DFT results

| Crystal | Symmetry | Case | lab value | Method | Remark | Result |
|---|---|---|---|---|---|---|
| cubic Ca6TiO8 | Fm-3m | - | - | GGA-PBEsol | - | hole eff. mass (directional harmonic avg.) 1.191 m₀ |
| monoclinic ordered SnS1.75Se0.25 | Cm | uniaxially strained by +1% along [001] | - | PBE+D3(BJ) | doubtful | hole eff. mass (directional harmonic avg.) 0.819 m₀ |
| rhombohedral MgScGaO4 | R3m | - | - | GGA-PBE | doubtful | hole eff. mass (directional harmonic avg.) 1.527 m₀ |
| monoclinic ZnGe3O7 | C2 | - | - | vdW-DF-cx | - | hole eff. mass (directional harmonic avg.) 1.734 m₀ |
| rhombohedral NaLiBi2O6 | R3 | - | - | GGA-PBEsol | doubtful | hole eff. mass (directional harmonic avg.) 4.349 m₀ |
| cubic CsCaH3 (cesium calcium hydride) | Pm-3m | (111) biaxial strain, ε = -1% | - | GGA-PBEsol | - | hole eff. mass (directional harmonic avg.) 0.691 m₀ |
| Rb2Ni3S4 | Fmmm | -2.25% uniaxial strain along [010], other dimensions held | - | LAK | doubtful | hole eff. mass (directional harmonic avg.) 1.781 m₀ |
| tetragonal ordered Zr0.6Ti0.4O2 | I4/mmm | - | - | WC | doubtful | hole eff. mass (directional harmonic avg.) 0.661 m₀ |
| monoclinic LiNbO3 (lithium niobate) | C2/m | - | - | GGA-PBE | - | hole eff. mass (directional harmonic avg.) 1.490 m₀ |
| rhombohedral LiCd5O3F5 | R3m | - | - | GGA-PBE | doubtful | hole eff. mass (directional harmonic avg.) 1.796 m₀ |
| trigonal WMoS3Se | P3m1 | uniaxially strained by +3% along [1-100] | - | LDA | - | hole eff. mass (directional harmonic avg.) 0.727 m₀ |
| tetragonal AlB3N4 | P-4m2 | (110) biaxial strain, ε = +1.5% | - | SCAN | - | hole eff. mass (directional harmonic avg.) 0.753 m₀; ΔE vs. the undeformed cell 6.382 meV per atom; average in-plane normal stress (+ tensile, − compressive) 9.824 GPa |
| rhombohedral Li7NbO6 | R3 | (0001) biaxial strain, ε = -2% | - | r²SCAN | - | hole eff. mass (directional harmonic avg.) 1.269 m₀ |
| rhombohedral ordered AlSb0.2As0.8 | R3m | - | - | revTPSS | - | hole eff. mass (directional harmonic avg.) 0.286 m₀ |
| ZrSi3O8 | P3 | at 1.5 GPa | - | r²SCAN | doubtful | hole eff. mass (directional harmonic avg.) 2.467 m₀ |
| monoclinic ordered AlSe0.625S0.375 | Cm | - | - | LDA | - | hole eff. mass (directional harmonic avg.) 0.532 m₀ |
| rhombohedral Sc2LuAlO6 | R3 | - | - | RPBE | - | hole eff. mass (directional harmonic avg.) 1.968 m₀ |
| orthorhombic barium metaplumbate | - | +1% uniaxial deformation along [100], cell otherwise fixed | - | GGA-PBEsol | doubtful: the gap is so narrow that the bands may be inverted | hole eff. mass (directional harmonic avg.) 1.628 m₀ |
| ZnAl2O4 spinel | Fd-3m | +2.4% biaxial strain in the (001) plane, other dimensions held | - | rSCAN | doubtful | hole eff. mass (directional harmonic avg.) 0.929 m₀ |
| CaMg2Bi2 | P-3m1 | +1% biaxial strain in the (0001) plane, other dimensions held | unstrained CaMg2Bi2 (P-3m1): hole mass 0.46 m_e (single crystal, density-of-states mass from room-temperature Seebeck and Hall data) | r²SCAN | - | hole eff. mass (directional harmonic avg.) 0.143 m₀; ΔE vs. the undeformed cell 1.832 meV per atom; average in-plane normal stress (+ tensile, − compressive) 0.981 GPa |
| orthorhombic BaPbSn2O6 | Pmm2 | (100) biaxial strain, ε = +1% | - | GGA-PBE | doubtful | hole eff. mass (directional harmonic avg.) 1.302 m₀ |
| orthorhombic HfSn3O8 | Pmmm | under an applied pressure of 6 GPa | - | GGA-PBE | doubtful | hole eff. mass (directional harmonic avg.) 1.776 m₀ |
| Rb4ZrSe4 | P-43m | +2% biaxial strain in the (110) plane, other dimensions held | - | GGA-PBEsol | doubtful | hole eff. mass (directional harmonic avg.) 5.234 m₀ |
| trigonal GaAl3In2N6 | P3m1 | - | - | GGA-PBE | - | hole eff. mass (directional harmonic avg.) 0.667 m₀ |